DFT results

We ran LDA on GeSc2Te4 (space group Cccm) and found that its energy relative to the I-4m2 ordering is 12.75 meV/atom.
When Pb2TiSnO6 (space group P4/mmm) is calculated with B3LYP, the calculated direct band gap is 3.400 eV.
When rock-salt ScAs (space group Fm-3m) (+2% biaxial strain in the (001) plane, other dimensions held) is calculated with GGA-PBE (remark: without LO-TO splitting), the highest-frequency Γ mode without LO–TO splitting is 232 cm^-1.
We ran rev-vdW-DF2 on PbSiCSn (space group Pmm2) (+2% axial strain in the [010] direction) and found that its longest Si bond length in the first coordination shell is 1.837 Å and its mean ε_trans is -0.321 %.
When SnReSTe3 (space group P3m1) (at 2 GPa) is calculated with r2SCAN+D3(BJ), the calculated band gap is 0.00 eV.
When a sheet of W2Se3Te is calculated with rSCAN (remark: doubtful), the electron affinity (EA) is 3.93 eV.
We ran PBE0@PBE on HfGeSi2O8 (space group P3m1) and found that its calculated direct band gap is 6.683 eV.
When hexagonal close-packed La (hcp (A3) input geometry) is calculated with LDA, the average DOS within approximately ±0.2 eV of the Fermi level is 1.678 states/eV per atom and the mean carrier speed at the Fermi energy is 3.990 10⁵ m/s.
When a 2D form of WTe2 (uniaxial ΔL/L0 = +1.6% along the in-plane direction orthogonal to a shortest lattice vector) is calculated with r2SCAN+rVV10, the strain energy is 2.593 meV/atom and the in-plane uniaxial stress (+ tensile, − compressive) is 1.438 N/m.
When cinnabar (HgS) (space group P3_221) ((10-10) in-plane biaxial strain of -2.25%, no out-of-plane cell relaxation) is calculated with PBE+D3(BJ) (remark: without LO-TO splitting), the highest-frequency Γ mode without LO–TO splitting is 320 cm^-1. In the lab, unstrained HgS (cinnabar, P3121) shows a highest zone-centre phonon of 347.6 cm⁻¹ (powder, Raman spectroscopy).
When Heusler MnNi2Ge (space group Fm-3m) (7.5 GPa) is calculated with GGA-PBE, the a is 5.726 Å, the ρ is 8.667 g/cm3, the ⟨dNN⟩ is 2.479 Å, the shortest Ge nearest-neighbour distance is 2.479 Å, the longest Ge bond length in the first coordination shell is 2.479 Å and the relative volume variation is -4.142 %. In experiments on MnNi2Ge (L2_1 Heusler, cubic, Fm-3m) at ambient pressure, a = 5.822 Å (300 K, x-ray diffraction).
When 2H-AlP is calculated with SCAN, the G_VRH is 50.63 GPa, the E_Hill is 128.2 GPa, the elastic stiffness constant C11 is 166.4 GPa, the elastic stiffness constant C12 is 61.57 GPa and the elastic stiffness constant C13 is 44.17 GPa.
When Mn2Ru2O7 (space group Fd-3m) is calculated with r²SCAN, the maximum spin magnetic moment on a single atom is 4.450 μ_B.
We ran PBEsol+D3 on H12CuSnN2O6 (space group P-1) (biaxially strained by -1.5% in the (100) plane) and found that its magnetic moment is 0.05 μ_B/atom.
When a 2D form of Ti2MoReSeS7 is calculated with r²SCAN, the average DOS within approximately ±0.2 eV of the Fermi level is 0.184 states/eV per atom.
When K2MgMnF6 (space group C2/m) is calculated with HSE, the maximum spin magnetic moment on a single atom is 4.288 μ_B.
When Zn2SnGeO6 (space group R3) is calculated with MACE-MPA-0+D3(BJ) (machine-learned potential), the bulk modulus B is 193 GPa.
When InGa4Sb5 (space group Cm) is calculated with SevenNet-l3i5 (machine-learned potential), the bulk modulus B is 27 GPa.
When CdZn3S4 (space group P3m1) (applied [0001]–[11-20] shear of +6.75%) is calculated with GGA-PBE, the direction-averaged hole mass mh (harmonic mean) is 0.537 m_e, the strain energy is 7.018 meV/atom and the shear stress τ is 1.540 GPa.
We ran LDA on LaY2ScO6 (space group R3) (-1% axial strain in the [11-20] direction) and found that its V/N is 13.5 A^3/atom.
When CaGa5 (space group F-43m) (2 GPa) is calculated with WC, the D(EF) is 0.588 states/eV per atom.
We ran SevenNet-0 (machine-learned potential) on Li2PtGa (space group F-43m) and found that its enthalpy of formation is -0.66 eV per atom.
We ran r²SCAN on PX-phase PbTiO3 (biaxially strained by +1.2% in the (001) plane) and found that its out-of-plane strain normal to (001) is -0.612 %.
We ran GGA-PBE on RuAl2 (space group I4/mmm) and found that its wavenumber of the lowest-lying optical phonon at the Brillouin zone centre (negative if imaginary) is 248.5 cm^-1.